Simulation summary

MgSe in F-43m, no. 216 (on the lattice of MgS) was studied in r²SCAN+D4, where its bulk modulus B_0 equals 90 GPa. Experimentally, MgSe (Fm-3m) has a bulk modulus of 62.8 GPa (powder, energy-dispersive X-ray diffraction under pressure).

ScAlO3 in R3c, no. 161 (+2% uniaxial strain along [1-100], other dimensions held) was studied in DFT (PBEsol), where its m_h* (harmonic average over directions) equals 1.032 m₀, its strain energy equals 4.487 meV atom⁻¹ and its uniaxial stress (tension positive) equals 7.289 GPa.

CdHgSTe in R3m, no. 160 was studied in DFT (PBE), where its E_form equals -0.3 eV atom⁻¹.

Ti2WSi2Ge4 in C2, no. 5 was studied in r2SCAN meta-GGA, where its density of states within about 0.2 eV of the Fermi energy equals 0.281 states/eV per atom.